DFT results

## MoSeI (F-43m)
DFT (r2SCAN) results
splitting of the top two valence bands: 0.00 eV

## C₁₄H₁₈Cl₄ (P2₁/c)
r²SCAN+rVV10 shifted to the HSE06 gap results
n∞: 1.71
electronic dielectric constant: 2.94
RI at 589 nm: 1.74
birefringence in the long-wavelength limit: 0.070
birefringence value (Δn) at λ = 589 nm: 0.081
νd: 36

## Tm5Ir2 (C2/c)
DFT (r2SCAN) results
cell volume per atom: 24.6 A^3/atom

## BaV₆O₁₁ (Cmcm)
r²SCAN+U results
elastic modulus c11: 343 GPa
elastic modulus c12: 163 GPa
elastic modulus c13: 107 GPa
elastic modulus c22: 313 GPa
elastic modulus c23: 115 GPa
elastic modulus c33: 285 GPa

## MoZnAl₂ (I4/mmm)
DFT (r2SCAN) results
worst-axis resistivity scaling figure of merit ρ0 × λ: 74.4 ×10⁻¹⁶ Ω m²

## Y₆Cu₅Au (Cmmm)
DFT (r2SCAN) results
cell volume per atom: 21.2 A^3/atom

## manganese(II) tantalate (MnTa₂O₆) (P2/c)
r²SCAN+U results
cell volume per atom: 11.7 A^3/atom
experiment: MnTa2O6 (Pbcn): volume = 11.71 Å³/atom (diffraction)

## Ba₂Y₃Se₆ (C2/m)
r²SCAN+rVV10 results
worst-axis resistivity scaling figure of merit ρ0 × λ: 47.9 ×10⁻¹⁶ Ω m²

## Cs₂SiCl₆ (Fm-3m)
r²SCAN+rVV10 results
ΔHf: -1.89 eV/atom

## KCu₂H₃ (Cmcm)
DFT (r2SCAN) results
unsigned quadrupole coupling constant (QCC) of Cu: 39.4 MHz
position of the highest-frequency peak in the copper NQR spectrum: 22.8 MHz

## VRh₄Zn₂Ga (P4/mmm)
DFT (r2SCAN) results
ΔHf: -0.61 eV/atom

## Ba₂PuHfN₄ (P4mm)
r²SCAN shifted to the HSE06 gap results
n⊥c (λ = 589 nm): 1.86
nc(589 nm): 2.80

## Ba₂Pd₆GaAs (R-3m)
DFT (r2SCAN) results
ΔHf: -0.71 eV/atom

## Sc₂Co₂Sn (Immm)
DFT (r2SCAN) results
5p orbital population per Sn atom (occupied states): 3.3
Sn 5p-band center vs. EF (occupied states): -3.10 eV

## ScZrGe (I4/mmm)
DFT (r2SCAN) results
density of states at the Fermi level: 0.90 per eV per atom

## La₃ZnSi (P-1)
DFT (r2SCAN) results
dNN(Zn–Zn): 2.63 Å
NN La–Zn separation: 3.03 Å
NN La–Si separation: 3.07 Å